First-principles data

Sc₂BC₂ (I4/mmm) was studied in r2SCAN, where its density of electronic states g(E) within roughly 0.4 eV on either side of the Fermi level equals 0.343 states/eV per atom. Within PBEsol, thorium (Fm3̄m) is found to have a density of electronic states g(E) within roughly 0.4 eV on either side of the Fermi level of 1.321 states/eV per atom. LuFe2 (Fd-3m) was studied in LAK, where its density of electronic states g(E) within roughly 0.4 eV on either side of the Fermi level equals 0.808 states/eV per atom, its spin polarization near EF equals -65.91 % and its largest single-site spin moment (m_max) equals 2.738 μB. Measurements on it find an ordered moment of 1.67 μB (for Fe, polarized neutron scattering). Within GFN1-xTB (tight binding), molybdenum(VI) sulfide (Imma) is found to have a density of electronic states g(E) within roughly 0.4 eV on either side of the Fermi level of 0.554 states/eV per atom. The Mg_In defect in silver indium ditelluride (R3̄m) (1 out of 7) was studied in PBEsol, where its density of electronic states g(E) within roughly 0.4 eV on either side of the Fermi level equals 0.487 states/eV per atom. lautite (CuAsS) (Pnma) was studied in PBEsol, where its density of electronic states g(E) within roughly 0.4 eV on either side of the Fermi level equals 0.114 states/eV per atom. Within PBEsol, the In_Al⁰ defect (site 2 of 2) in InGaAl₂Se₆ (R3) (40-atom supercell) (remark: doubtful) is found to have a density of electronic states g(E) within roughly 0.4 eV on either side of the Fermi level of 0.026 states/eV per atom. Within PBE, the As_In⁰ defect in InAlBAs₃ (P3m1) (24-atom supercell) is found to have a density of electronic states g(E) within roughly 0.4 eV on either side of the Fermi level of 0.137 states/eV per atom. iron palladium (P6₃/mmc) was studied in PBEsol, where its density of electronic states g(E) within roughly 0.4 eV on either side of the Fermi level equals 0.903 states/eV per atom, its spin polarization near EF equals -59.66 % and its largest single-site spin moment (m_max) equals 2.844 μB. In experiments on FePd (CuAu (L1_0) type, ordered, P4/mmm), the ordered moment is 2.9 μB (for Fe, extrapolated to 0 K, neutron diffraction and magnetization). Within PBEsol, the Cu_Ni defect (site 1 of 3) in Fe₃PdPt₃Ni₅ (Pmmm) (10% Cu substitution) is found to have a density of electronic states g(E) within roughly 0.4 eV on either side of the Fermi level of 0.959 states/eV per atom, a spin polarization near EF of -48.62 %, a cell spin magnetic moment of 26.88 μB and a largest single-site spin moment (m_max) of 3.079 μB. Within LDA (VWN), VSSe (P3m1) is found to have a density of electronic states g(E) within roughly 0.4 eV on either side of the Fermi level of 0.771 states/eV per atom and a largest single-site spin moment (m_max) of 0.000 μB. Within r2SCAN+SOC, the Pt_Rh defect (next to 6 Al and 3 Th) in ThRhAl (P31m) (1 out of 9) is found to have a density of electronic states g(E) within roughly 0.4 eV on either side of the Fermi level of 0.574 states/eV per atom. The V_Co⁰ defect (4-fold site) in Hf₄Co₇Ge₆ (Im3̄m) (34-atom supercell) was studied in LAK, where its density of electronic states g(E) within roughly 0.4 eV on either side of the Fermi level equals 0.449 states/eV per atom. The Au_Hg defect in HgZnSeTe (R3m) (14.3% Au substitution) was studied in PBEsol, where its density of electronic states g(E) within roughly 0.4 eV on either side of the Fermi level equals 0.136 states/eV per atom. Ta₆GaPb (Pm3̄) was studied in PBE (remark: doubtful), where its density of electronic states g(E) within roughly 0.4 eV on either side of the Fermi level equals 1.090 states/eV per atom. Ag₅CuSn₂ (Pm) was studied in r2SCAN, where its density of electronic states g(E) within roughly 0.4 eV on either side of the Fermi level equals 0.255 states/eV per atom. The Re_Ta defect in Hf₃TaSe₇Te (P3m1) (1 out of 4) was studied in PW91, where its density of electronic states g(E) within roughly 0.4 eV on either side of the Fermi level equals 0.222 states/eV per atom. Within PBE, the Reᵢ⁰ defect in Re₇B₃ (P6₃mc) (40-atom supercell) is found to have a density of electronic states g(E) within roughly 0.4 eV on either side of the Fermi level of 0.507 states/eV per atom. vaesite (nickel disulphide) was studied in revTPSS, where its density of electronic states g(E) within roughly 0.4 eV on either side of the Fermi level equals 0.720 states/eV per atom. Within PW91, Pt₂CoNiCu₄Al₈ (Fmm2) is found to have a density of electronic states g(E) within roughly 0.4 eV on either side of the Fermi level of 0.304 states/eV per atom. Within SCAN, Ru₂B₃ (P6₃/mmc) is found to have a density of electronic states g(E) within roughly 0.4 eV on either side of the Fermi level of 0.202 states/eV per atom. Within PBE, the O_N defect (next to 3 Mo and 3 W) in TaW₂Mo₂N₅ (P3m1) (1 out of 20) is found to have a density of electronic states g(E) within roughly 0.4 eV on either side of the Fermi level of 0.459 states/eV per atom. Within PBE, Ga substituting for Ge (site 1 of 4) in CoPd2NiGe4 (Pm) (25% Ga) is found to have a density of electronic states g(E) within roughly 0.4 eV on either side of the Fermi level of 0.421 states/eV per atom. The Zr_Hf defect (site 1 of 6) in Hf₆CN₃ (Pm) (16.7% Zr substitution) was studied in r2SCAN, where its density of electronic states g(E) within roughly 0.4 eV on either side of the Fermi level equals 0.392 states/eV per atom. Within PBE, the Sn_Bi defect in NaBiH₆ (R3̄) (1 out of 4) is found to have a density of electronic states g(E) within roughly 0.4 eV on either side of the Fermi level of 0.167 states/eV per atom. Ti₂NbAl₉ (C2/m) was studied in r2SCAN, where its density of electronic states g(E) within roughly 0.4 eV on either side of the Fermi level equals 0.337 states/eV per atom. Within r2SCAN, a neutral Al vacancy (4-fold site) in RuCuAl4 (R-3m) (24-atom cell) is found to have a density of electronic states g(E) within roughly 0.4 eV on either side of the Fermi level of 0.423 states/eV per atom. The B_N defect (next to 3 Hf and 3 Ti) in Hf₂Ti₃CN₄ (R3̄m) (8.33% B substitution) was studied in PBEsol, where its density of electronic states g(E) within roughly 0.4 eV on either side of the Fermi level equals 0.321 states/eV per atom. skutterudite LaRu₄P₁₂ was studied in r2SCAN, where its density of electronic states g(E) within roughly 0.4 eV on either side of the Fermi level equals 0.217 states/eV per atom. The Hg_In defect (next to 4 Sb) in In₂Ga₄PSb₅ (Pm) (1 out of 4) was studied in PBEsol, where its density of electronic states g(E) within roughly 0.4 eV on either side of the Fermi level equals 0.154 states/eV per atom. Lu2Pd2In (P4/mbm) was studied in PBEsol, where its density of electronic states g(E) within roughly 0.4 eV on either side of the Fermi level equals 0.572 states/eV per atom. Within PBE, a neutral Mg vacancy (8-fold site) in Mg5Hg3 (P63/mcm) (32-atom cell) is found to have a density of electronic states g(E) within roughly 0.4 eV on either side of the Fermi level of 0.367 states/eV per atom.